{"formula": "Sr2PdAg3Sb4", "sg": "P-4m2", "case": "neutral Ag antisite on the Sb site (AgSb) (site 3 of 3), simulation box of 40 atoms", "xc": "DFT-HSE06", "mean density of states in a window of roughly ±0.4 eV centred on E_F [states/eV per atom]": 0.301}
{"formula": "Ta8Ge5", "sg": "R-3m", "case": "Sn substituting for Ge (12-fold site), 1 in 10", "xc": "DFT-PBEsol", "mean density of states in a window of roughly ±0.4 eV centred on E_F [states/eV per atom]": 0.600}
{"formula": "Y8Ni", "sg": "P-62m", "xc": "DFT-HSE06", "mean density of states in a window of roughly ±0.4 eV centred on E_F [states/eV per atom]": 1.015}
{"formula": "TiNbCu", "sg": "P4/nmm", "xc": "r2SCAN+D3(BJ)", "mean density of states in a window of roughly ±0.4 eV centred on E_F [states/eV per atom]": 0.818}
{"formula": "Ag6TeO8", "sg": "R-3", "xc": "DFT-HSE06", "mean density of states in a window of roughly ±0.4 eV centred on E_F [states/eV per atom]": 0.316}
{"formula": "Nb3Pd (010)", "sg": "Cmmm", "case": "film thickness 4.4 Å", "xc": "DFT-PBEsol", "surface formation energy [J/m2]": 2.29}
{"formula": "CuPN2", "sg": "I-42d", "case": "F substituting for N, 1 in 16", "xc": "r2SCAN+D3(BJ)+SOC", "remark": "doubtful: it includes the strain energy of another functional's geometry", "substitution energy [eV]": 0.43}
{"formula": "Ba5Au2O8", "sg": "I4/mmm", "case": "Zn substituting for Au, 1 in 4", "xc": "TASK", "net magnetic moment of the simulation cell (spin only) [μB]": 0.997, "largest atomic spin magnetic moment [μB]": 0.202}
{"formula": "MoPd6Al", "sg": "P4/mmm", "xc": "PBEsol+DMFT", "maximum long-time d-shell magnetic moment in the paramagnetic phase [μB]": 0.754, "largest instantaneous d-electron local moment [μB]": 1.969}
{"formula": "Mg6CdZnO8", "sg": "C2/m", "case": "neutral O vacancy (site 3 of 4), 32-atom cell, from the pure elements", "xc": "DFT-r2SCAN", "ΔE_f [eV]": 4.82}
{"formula": "CsCl-type OsAl (110)", "case": "film thickness 6.4 Å", "xc": "optB88-vdW", "vacuum work function [eV]": 5.10}
{"formula": "Mn4Fe2Pt2PdNi", "sg": "I4mm", "xc": "DFT-PBEsol", "mean density of states in a window of roughly ±0.4 eV centred on E_F [states/eV per atom]": 0.944, "spin polarisation near the Fermi level [%]": -1.99, "largest atomic spin magnetic moment [μB]": 3.784}
{"formula": "CaAl2Se4", "sg": "Cccm", "case": "neutral Al-on-Se antisite (site 2 of 2), 28-atom cell, from the pure elements", "xc": "MACE-MPA-0 (machine-learned potential)", "ΔE_f [eV]": 4.11}
{"formula": "Ca3Au2Zn2Sb4", "sg": "P-3m1", "case": "neutral Ca vacancy (12-fold site), 44-atom cell, from the pure elements", "xc": "MACE-MPA-0 (machine-learned potential)", "ΔE_f [eV]": 2.72}
{"formula": "wurtsalt ZnZrN2", "sg": "P3m1", "case": "substitutional Si impurity at the N site (SiN) (6-fold site), sublattice concentration 1/18", "xc": "DFT-PBEsol", "substitution energy [eV]": 3.98}
{"formula": "In3Se4", "case": "neutral In vacancy (6-fold site) in a sheet, 28-atom cell, In-rich", "xc": "DFT-HSE06", "remark": "doubtful: it includes the strain energy of another functional's geometry", "ΔE_f [eV]": 0.46}
{"formula": "TiCoSi", "sg": "P-62m", "case": "substitutional Mg impurity at the Ti site (MgTi), doped with 16.7% magnesium", "xc": "BEEF-vdW", "mean density of states in a window of roughly ±0.4 eV centred on E_F [states/eV per atom]": 0.693}
{"formula": "Zr3SiO", "sg": "Cmcm", "case": "Pb substituting for Zr (site 2 of 2), 5.56% Pb", "xc": "DFT-PBEsol", "mean density of states in a window of roughly ±0.4 eV centred on E_F [states/eV per atom]": 0.475}
{"formula": "Ti5Te", "sg": "Cmmm", "case": "neutral missing Ti atom (VTi) (site 2 of 3), simulation box of 36 atoms", "xc": "DFT-PBEsol", "mean density of states in a window of roughly ±0.4 eV centred on E_F [states/eV per atom]": 1.331}
{"formula": "Rh2O3(II)-type Fe2O3", "sg": "Pbcn", "xc": "DFT-PBEsol", "mean density of states in a window of roughly ±0.4 eV centred on E_F [states/eV per atom]": 0.778, "spin polarisation near the Fermi level [%]": -82.86, "largest atomic spin magnetic moment [μB]": 0.887, "expt.": "Fe2O3 (R-3c): ordered moment 4.6 μB (for Fe)"}
{"formula": "CsYbS2", "sg": "R-3m", "case": "substitutional As impurity at the S site (AsS), sublattice concentration 1/14", "xc": "DFT-HSE06", "a-axis lattice constant [Å]": 4.046, "unit-cell edge length c [Å]": 23.96, "average nearest-neighbor distance at the 3-coordinate dopant site [Å]": 2.852, "lattice volume change on a per-atom basis [%]": 1.408}
{"formula": "Ba2CaS3", "sg": "Immm", "xc": "DFT-PBEsol", "static ε_r": 19.5}
{"formula": "La5Ag2Sn", "sg": "I4/mcm", "case": "substitutional Y impurity at the La site (YLa) (12-fold site), sublattice concentration 1/20", "xc": "PET-MAD-S 1.6 (machine-learned potential)", "substitution energy [eV]": 0.10}
{"formula": "BeCd2HgTe4", "sg": "Pmm2", "case": "neutral missing Te atom (VTe) (next to 1 Be), 32-atom cell, chemical potentials of the pure elements", "xc": "PET-OMat-S (machine-learned potential)", "ΔE_f [eV]": 1.61}